{"formula": "pyrophanite (manganese titanate)", "sg": "R-3", "case": "at the r2SCAN+U geometry", "xc": "PBEsol with its own U and V", "spin moment at the Mn site [μ_B]": 4.18, "lab value": "ordered moment 4.529 μB (for Mn, 5 K, neutron powder diffraction)"}
{"formula": "pyrite-type manganese ditelluride", "xc": "BEEF-vdW", "spin moment at the Mn site [μ_B]": 4.24, "lab value": "ordered moment 5 μB (pyrite, for Mn)"}
{"formula": "Ga₄Mn", "sg": "Im-3m", "xc": "rVV10", "spin moment at the Mn site [μ_B]": 1.16, "lab value": "ordered moment 0.8 μB (for Mn, at 1.5 K, by neutron powder diffraction, on a polycrystal)"}
{"formula": "beta-manganese(II) sulfide", "xc": "RPBE", "spin moment at the Mn site [μ_B]": 3.98, "lab value": "ordered moment 5 μB (β, for Mn, 4.7 K)"}
{"formula": "crednerite MnCuO₂", "xc": "revPBE", "spin moment at the Mn site [μ_B]": 3.16, "lab value": "ordered moment 3.03 μB (for Mn, 4 K, neutron powder diffraction)"}
{"formula": "spinel manganese thiochromite", "xc": "RPBE", "spin moment at the Mn site [μ_B]": 4.04, "spin moment at the Cr site [μ_B]": 2.75, "lab value": "ordered moment 4.7 μB (powder, for Mn, 4.2 K, neutron diffraction), ordered moment 3 μB (for Cr, at 4.2 K, by neutron diffraction)"}
{"formula": "rhodochrosite (manganese carbonate)", "sg": "R-3c", "xc": "vdW-DF-cx", "spin moment at the Mn site [μ_B]": 4.15, "lab value": "ordered moment 5 μB (calcite, for Mn)"}
{"formula": "Heusler Mn2VAl", "sg": "Fm-3m", "xc": "HSE", "spin moment at the Mn site [μ_B]": 3.92, "spin moment at the V site [μ_B]": 2.50, "lab value": "ordered moment 1.5 μB (L21, for Mn, 298 K, neutron powder diffraction), ordered moment 0.9 μB (for V, by neutron diffraction)"}
{"formula": "barium manganite", "sg": "P6₃mc", "xc": "vdW-DF-cx", "spin moment at the Mn site [μ_B]": 2.15, "lab value": "BaMnO3 (P63/mmc): ordered moment 1.31 μB (for Mn, 1.7 K, neutron powder diffraction)"}
{"formula": "tetragonal dimanganese antimonide", "xc": "LAK", "spin moment at the Mn site [μ_B]": 4.37, "lab value": "ordered moment 3.87 μB (for Mn, the larger of two Mn sites' moments, by neutron diffraction)"}
{"formula": "chalcopyrite manganese germanium diarsenide", "xc": "revPBE+D3", "spin moment at the Mn site [μ_B]": 3.61}
{"formula": "NiMn", "sg": "P4/mmm", "xc": "MS2", "spin moment at the Mn site [μ_B]": 3.38, "spin moment at the Ni site [μ_B]": 0.00, "lab value": "NiMn (ordered, alternate (001) Ni and Mn layers): ordered moment 4 μB (for Mn, neutron diffraction)"}
{"formula": "MnPb₂O₄", "sg": "P-42₁c", "xc": "AM05", "spin moment at the Mn site [μ_B]": 2.31}
{"formula": "barium manganese arsenide", "sg": "I4/mmm", "xc": "HSE", "spin moment at the Mn site [μ_B]": 4.24, "lab value": "ordered moment 3.88 μB (tetragonal ThCr2Si2-type, for Mn, 10 K, neutron powder diffraction)"}
{"formula": "V₂MnO₄", "sg": "Fd-3m", "xc": "BEEF-vdW", "spin moment at the Mn site [μ_B]": 3.83, "spin moment at the V site [μ_B]": 1.46, "lab value": "ordered moment 4.2 μB (for Mn, roughly, at 5 K, by neutron diffraction, on a powder), ordered moment 1.3 μB (for V, roughly, at 5 K, by neutron diffraction, on a powder)"}
{"formula": "barium manganese fluoride", "sg": "Cmc2₁", "xc": "AM05", "spin moment at the Mn site [μ_B]": 4.08, "lab value": "ordered moment 4.8 μB (for Mn, neutron diffraction)"}